First-principles data

compound & space group & system & functional & remark & result & observed \\
\hline
Sr$_2$GeS$_4$ & Ama2, orthorhombic & - & r2SCAN and r2SCAN+rVV10 & - & highest longitudinal-optic (LO) polar mode frequency 410 1/cm & - \\
TmBi & Fm-3m & - & hybrid DFT (HSE06) & - & Seebeck coefficient at zero doping and 300 K with 1/τ(E) ∝ DOS(E) -1 μV/K; Seebeck coefficient at zero doping and 600 K with 1/τ(E) ∝ DOS(E) -1 μV/K; Seebeck coefficient at zero doping and 900 K with 1/τ(E) ∝ DOS(E) 0 μV/K & - \\
bismuth tetratitanate & C2/c, monoclinic & holes & HSE06 + spin-orbit coupling & - & maximum power factor divided by relaxation time at 300 K 9.5 ×10¹⁰ W/(m K² s); maximum power factor divided by relaxation time at 600 K 16 ×10¹⁰ W/(m K² s); maximum power factor divided by relaxation time at 900 K 22 ×10¹⁰ W/(m K² s) & - \\
Sc$_2$GeSe$_4$ & Fd$\bar{3}$m, cubic & - & r2SCAN + spin-orbit coupling & The undoped crystal's own electrons and holes change the coefficient by 10 μV/K or more up to 10¹⁸ per cm³ at 600 K and up to 10¹⁹ at 900 K, and the second set's often at heavier doping and lower temperature too. Those values hang on the gap, and on giving electrons and holes the same relaxation time. r2SCAN usually makes a gap too narrow. HSE06 gives these bands a gap of 1.19 eV & intrinsic carrier concentration n$_i$ at T = 600 K 1.1e+17 cm^-3; intrinsic carrier concentration n$_i$ at T = 900 K 3.2e+18 cm^-3 & - \\
Rb$_5$SiO$_4$(OH) & C2/m, monoclinic & - & DFT (r2SCAN) & - & u$_{rms}$(Rb) along a at 298 K 0.135 angstrom; b-axis RMS displacement of Rb at 298 K 0.143 angstrom; square root of the c-axis mean-square displacement (MSD) of Rb at 298 K 0.138 angstrom; u$_{rms}$(H) along a at 298 K 0.228 angstrom; b-axis RMS displacement of H at 298 K 0.158 angstrom; square root of the c-axis mean-square displacement (MSD) of H at 298 K 0.310 angstrom & - \\
ZnInF3 & Pm-3m & - & DFT (r2SCAN) & - & frequency of the highest phonon mode 477 1/cm; highest longitudinal-optic mode frequency at the Brillouin zone centre 406 1/cm; DOS-weighted average phonon frequency ω$_{av}$ 173 1/cm; first-moment Debye temperature 332 K; largest phonon DOS gap 10 1/cm; zero-point energy 32.1 meV per atom & - \\
MnInCr$_4$S$_8$ & F$\bar{4}$3m, cubic & - & DFT (r2SCAN) & - & V/N 19.0 Å^3/atom & - \\
Ag2PO3F & C2/c & holes & HSE06 + spin-orbit coupling & The holes are so heavy that they may hop rather than move in bands, which the calculation assumes & maximum power factor divided by relaxation time at 300 K 10 ×10¹⁰ W/(m K² s); maximum power factor divided by relaxation time at 600 K 8.8 ×10¹⁰ W/(m K² s); maximum power factor divided by relaxation time at 900 K 7.4 ×10¹⁰ W/(m K² s) & - \\
Nd$_3$NiGaS$_7$ & P6$_3$, hexagonal & temperature: 600 K & DFT (r2SCAN) & - & cubic force at classical thermal amplitudes (% of harmonic) 26; percentage contribution of four-phonon processes to the scattering of heat-carrying phonons 8; percentage contribution of tunneling to thermal conductivity 26 & - \\
Hg2GeO4 & Fddd & at 600 K & r2SCAN+rVV10 & - & Λ$_{median}$ of heat-carrying phonons 6.2 nm; median group velocity v$_g$ of the heat carriers 1.7 km/s; κ-weighted median phonon relaxation time 4.4 ps & - \\
Bi3ScO6 & R-3 & holes & r2SCAN + spin-orbit coupling & - & maximum power factor divided by relaxation time at 300 K 12 ×10¹⁰ W/(m K² s); maximum power factor divided by relaxation time at 600 K 15 ×10¹⁰ W/(m K² s); maximum power factor divided by relaxation time at 900 K 16 ×10¹⁰ W/(m K² s) & - \\
potassium strontium carbonate fluoride & P$\bar{6}$m2, hexagonal & - & hybrid DFT (HSE06) & - & electronic part of the relative permittivity (ε$_{el}$) 2.20; refractive index n 1.48; Δn 0.106; reflectivity below the band gap 0.038; α$_e$ 7.66 Å³ per formula unit & size of the birefringence 0.1049 (at 1064 nm, refractive indices measured at five wavelengths) \\
K(HF)(H$_2$PO$_4$) & P2$_1$/c, monoclinic & - & DFT (r2SCAN) & - & frequency of the highest phonon mode 3079 1/cm; highest longitudinal-optic mode frequency at the Brillouin zone centre 3079 1/cm; DOS-weighted average phonon frequency ω$_{av}$ 757 1/cm; first-moment Debye temperature 1453 K; largest phonon DOS gap 928 1/cm; zero-point energy 140.9 meV per atom & - \\
ZrS2 & P21/m & at 300 K & DFT (r2SCAN) & - & lattice thermal conductivity κ$_L$ of an individual 100 nm crystallite along the a axis 3.9 W m⁻¹ K⁻¹; lattice thermal conductivity κ$_L$ of an individual 100 nm crystallite along the b axis 6.6 W m⁻¹ K⁻¹; c-axis κ$_{ph}$ within one 100 nm crystallite 6.9 W m⁻¹ K⁻¹ & - \\
cubic barium yttrium tantalate & - & conduction-band electrons & HSE06 + spin-orbit coupling & - & maximum power factor divided by relaxation time at 300 K 18 ×10¹⁰ W/(m K² s); maximum power factor divided by relaxation time at 600 K 54 ×10¹⁰ W/(m K² s); maximum power factor divided by relaxation time at 900 K 91 ×10¹⁰ W/(m K² s) & - \\
CuMg$_6$MnO$_8$ & P4/mmm, tetragonal & - & r2SCAN+U & has imaginary modes; may be too low, without LO-TO splitting & frequency of the highest phonon mode 621 1/cm & - \\
MgZn$_3$(CO$_3$)$_4$ & R$\bar{3}$, rhombohedral & - & DFT (r2SCAN) & - & mean onsite force constant of the magnesium atoms 155 N/m; mean onsite force constant of the zinc atoms 128 N/m; mean onsite force constant of the carbon atoms 909 N/m; mean onsite force constant of the oxygen atoms 411 N/m & - \\
copper aluminum ditelluride & Pm, monoclinic & - & r2SCAN+rVV10 & - & calculated minimum vertical band gap in the presence of SOC 0.96 eV & CuAlTe2 (I-42d): band gap 2.06 eV \\
KAl$_2$Br$_7$ & P2$_1$/c, monoclinic & - & r2SCAN+rVV10 & - & root-mean-square displacement of K along one axis at 298 K 0.238 angstrom; root-mean-square displacement of Al along one axis at 298 K 0.173 angstrom; root-mean-square displacement of Br along one axis at 298 K 0.212 angstrom & - \\
Hg$_4$TeSe$_2$S & I$\bar{4}$2m, tetragonal & - & r2SCAN + spin-orbit coupling & The undoped crystal's own electrons and holes change the coefficient by 10 μV/K or more up to 10¹⁹ per cm³ at 300 K, up to 10²⁰ at 600 K and up to 10²⁰ at 900 K, and the second set's often at heavier doping and lower temperature too. Those values, of which some even have their sign reversed, hang on the gap, and on giving electrons and holes the same relaxation time. r2SCAN usually makes a gap too narrow. HSE06 gives these bands a gap of 0.03 eV & Seebeck tensor component S$_{aa}$ at 300 K without doping -62 μV/K; Seebeck tensor component S$_{aa}$ at 600 K without doping -53 μV/K; Seebeck tensor component S$_{aa}$ at 900 K without doping -45 μV/K; Seebeck coefficient along c at zero doping and T = 300 K -66 μV/K; Seebeck coefficient along c at zero doping and T = 600 K -54 μV/K; Seebeck coefficient along c at zero doping and T = 900 K -44 μV/K & - \\
Bi4GeTe7 & P-3m1 & - & r2SCAN+rVV10 & - & frequency of the highest phonon mode 153 1/cm; highest longitudinal-optic mode frequency at the Brillouin zone centre 153 1/cm; DOS-weighted average phonon frequency ω$_{av}$ 83 1/cm; first-moment Debye temperature 160 K; largest phonon DOS gap 0 1/cm; zero-point energy 15.5 meV per atom & Debye temperature 135.7 K (polycrystal, calorimetric, low-temperature heat capacity) \\
WCoB & Pnma, orthorhombic & - & r2SCAN + spin-orbit coupling & The undoped crystal's own electrons and holes change the coefficient by 10 μV/K or more up to 10²¹ per cm³ at 300 K, up to 10²¹ at 600 K and up to 10²¹ at 900 K, and the second set's often at heavier doping and lower temperature too. Those values, of which some even have their sign reversed, hang on the overlap, and on giving electrons and holes the same relaxation time. r2SCAN can close a real gap. HSE06 gives these bands no gap & Seebeck tensor component S$_{aa}$ at 300 K without doping -11 μV/K; Seebeck tensor component S$_{aa}$ at 600 K without doping -18 μV/K; Seebeck tensor component S$_{aa}$ at 900 K without doping -20 μV/K; S$_b$ (undoped, 300 K) -10 μV/K; S$_b$ (undoped, 600 K) -16 μV/K; S$_b$ (undoped, 900 K) -17 μV/K & - \\
Y$_2$ZnTiO$_6$ & P2$_1$/c, monoclinic & conduction-band electrons & r2SCAN + spin-orbit coupling & - & maximum power factor divided by relaxation time at 300 K 5.5 ×10¹⁰ W/(m K² s); maximum power factor divided by relaxation time at 600 K 11 ×10¹⁰ W/(m K² s); maximum power factor divided by relaxation time at 900 K 13 ×10¹⁰ W/(m K² s) & - \\
ordered Sc$_{0.5}$Al$_{0.5}$N & Pmc2$_1$, orthorhombic & holes & PBEsol on HSE06 bands & - & maximum phonon energy 107 meV & - \\